Calculated properties

GeBiSbTe₄ (R3m), freestanding sheet, 1 ML; LDA; calculated band gap: 0.85 eV [lab value: bulk GeBiSbTe4 (trigonal, R-3m): band gap 0.2 eV]
CuNaBaO₂ (C2/c); r²SCAN0; calculated band gap: 4.29 eV
Al₃ScO₆ (R3); GW (G0W0@PBE); calculated band gap: 7.96 eV
TlKCl₂ (P3̄m1); SCAN; calculated band gap: 4.09 eV
ZnSeO4 (P2/c), (001) surface, 9.6 Å film; HSE06@PBE (remark: doubtful: the cells may differ in a second way, such as a distortion that only some of them made, so their differences needn't come from the stated change); calculated band gap: 4.72 eV
lead(II) bromide (Cmce), freestanding sheet, 1 ML; r²SCAN+rVV10; calculated band gap: 3.22 eV [lab value: bulk PbBr2 (Pnma): optical gap 3.97 eV (8 K, polarized reflectance)]
RuNiSi4 (P4/mmm), (101) surface, 6.3 Å film; PBEsol; calculated band gap: 0.00 eV
ordered Sn₀.₇₅Ge₀.₂₅O₂ (Cmmm); PBE; calculated band gap: 0.56 eV
LaYTaNbO8 (P2); HSE06@PBE; calculated band gap: 5.49 eV
PbSnS2 (R-3m), (11-20) surface, 6.3 Å film; HSEsol; calculated band gap: 0.00 eV [lab value: bulk PbSnS2 (Pnma): optical gap 1.05 eV]
ZnCdNi4O8 (F-43m); PBE; calculated band gap: 0.00 eV
VTiO₄ (Pmn2₁), (010) slab, 7.4 Å slab; PBE; calculated band gap: 0.00 eV
ZrTiPTe₂ (R3m), freestanding sheet, 1 ML; PBE+D2; calculated band gap: 0.00 eV
LuAP (R3c); PBE; calculated band gap: 4.99 eV
gamma-germanium nitride; HSE06@PBE; calculated band gap: 3.09 eV
CdAgPO4 (Cmcm); HSE06@PBE; calculated band gap: 2.73 eV